Computed values

Compound  Symmetry  Theory  Remark  Calculated energy band gap [eV]  experiment
Rb2DyYS4  P2/m  HSE06  4f levels left out  3.22  -
rhombohedral RbCd4AsP2  R-3m, No. 166  HSE06  -  0.53  -
NaLiBa2H6  Fm-3m  r2SCAN  -  2.76  -
Ni5SiSe2  I4/mmm  HSE06  -  0.00  -
orthorhombic Pb2BiAlS5  Cmc2_1, No. 36  r2SCAN  -  1.61  -
triclinic C4H6Cl4N2Te  P-1, No. 2  HSE06  -  4.23  -
triclinic C10H8N2O  P-1, No. 2  r2SCAN+rVV10  -  2.54  -
monoclinic Ca2YbSbO6  Pc, No. 7  HSE06  -  4.59  -
monoclinic Ac2WN4  C2/m, No. 12  HSE06  -  2.64  -
tetragonal KAgO  I4/mmm, No. 139  GW (G0W0@r2SCAN)  -  3.32  -
triclinic C26H28Cl2CuN4O8  P-1, No. 2  HSE06  -  3.51  -
orthorhombic Sr2SiS4  Pnma, No. 62  HSE06  -  4.15  Sr2SiS4 (P21/m): optical gap 4.35 eV (roughly, the onset of absorption, at an unstated temperature, by diffuse reflectance, on a powder)